trigonal InAl2BP4 [P3m1], +0.75% uniaxial strain along [0001]
functional: HSE06@PBE
calculated energy gap: 0.95 eV

sulvanite-type Cu3NbS4
functional: AM05+U
calculated energy gap: 1.87 eV

trigonal ordered Cd0.5Zn0.5S0.75Se0.25 [P3m1], +3% biaxial strain in the (0001) plane
functional: GLLB-SC
calculated energy gap: 2.36 eV

rhombohedral Lu2Te3 [R-3c]
functional: GGA-PBEsol
calculated energy gap: 0.83 eV

tetragonal NaAg2SbTe4 [I-42m]
functional: B3LYP
calculated energy gap: 1.23 eV

rhombohedral ordered InGa0.5Al0.5O3 [R3]
functional: r²SCAN
calculated energy gap: 2.83 eV

Hf3ZrO8 [Pmm2]
functional: LDA
calculated energy gap: 4.36 eV

monoclinic ordered GaP0.625As0.375 [Pm], +0.5% biaxial strain in the (100) plane
functional: HSE06@PBE
calculated energy gap: 1.65 eV

SrHfS3 [Pm-3m]
functional: GW (G0W0 from PBE)
calculated energy gap: 1.37 eV

Nb3VSe4Te4 [P3m1]
functional: GGA-PBE
calculated energy gap: 0.00 eV

NaLaPI [P4/mmm], on the lattice of NaLaAsI
functional: HSE
calculated energy gap: 0.83 eV

cubic Cs2NiF6 [Fm-3m]
functional: PW91
calculated energy gap: 1.59 eV

monoclinic PdSeO4 [C2/c]
functional: GGA-PBEsol
calculated energy gap: 1.28 eV

orthorhombic BaSrSnZrO6 [Pmmm]
functional: HSE06@PBE
calculated energy gap: 5.42 eV

orthorhombic VWMoSi6 [Fmm2]
functional: r²SCAN
calculated energy gap: 0.00 eV

orthorhombic ordered Mg0.25Zn0.75O [Pmm2], +1.5% biaxial strain in the (001) plane, other dimensions held
functional: GGA-PBE
calculated energy gap: 1.12 eV
observed: Mg0.25Zn0.75O (alloy, wurtzite, P63mc): band gap = 3.8 eV (film, 300 K, optical absorption)

rhombohedral LiOsO3 [R-3c], -1.5% biaxial strain in the (0001) plane
functional: GGA-PBE
calculated energy gap: 0.00 eV

rhombohedral LiInPCl [R3m]
functional: GW (G0W0 from PBE)
calculated energy gap: 1.71 eV

Cd2Bi2Te5 [P-3m1], +1.5% uniaxial strain along [1-100]
functional: rSCAN
calculated energy gap: 0.00 eV

tetragonal PbTiO3 [P4mm]
functional: GGA-PBE
calculated energy gap: 1.71 eV

Nb3WO8 [C2/m]
functional: GGA-PBE
calculated energy gap: 0.00 eV

hexagonal TaGaP [P-62m], +1% uniaxial strain along [0001]
functional: r²SCAN
calculated energy gap: 0.00 eV

monoclinic Hf2TiCrN4 [P2/m], +3% biaxial strain in the (100) plane, other dimensions held
functional: r2SCAN+rVV10
calculated energy gap: 0.00 eV

MgZnO2 [Pmn21], +3% uniaxial strain along [001]
functional: optB88-vdW
calculated energy gap: 1.78 eV
observed: Mg0.5Zn0.5O (alloy): band gap = 4.5 eV (film, metastable solid solution)